First-principles data

We ran PET-MAD-S 1.6 (machine-learned potential) on rhombohedral P1 Si1 (space group R3m) (remark: doubtful: it includes the strain energy of another functional's geometry) and found that its E − E(R-3m) is -3.38 meV/atom. When Pd2Ni (space group I4/mmm) (+2% uniaxial strain along [001]) is calculated with HSE, the average volume per atom is 14.1 Å^3/atom. When TaRuAl (space group Imma) is calculated with PET-OMat-S (machine-learned potential), the average volume per atom is 15.4 Å^3/atom. When rhombohedral C2 Ge1 Si1 (space group R3m) (at a pressure of 10 GPa) is calculated with EV93, the calculated minimum direct band gap is 2.190 eV. When hexagonal W (space group P6/mmm) is calculated with r²SCAN, the average volume per atom is 16.3 Å^3/atom. In experiments on W (Im-3m), the volume is 15.85 Å³/atom (298 K, diffraction). When trigonal S5 Se1 V3 (space group P3m1) is calculated with GGA-PBEsol, the magnetization M is 0.23 μB per atom. When tetragonal Ir2 Mo1 Ta1 (space group I-4m2) is calculated with HSE12s, the electronic density of states near the Fermi level (within about 0.2 eV) is 0.674 states/eV per atom and the Fermi velocity averaged over the Fermi surface is 4.598 10⁵ m/s. When monoclinic Mg4 S1 Se3 (space group Cm) is calculated with r²SCAN, the calculated minimum direct band gap is 3.391 eV.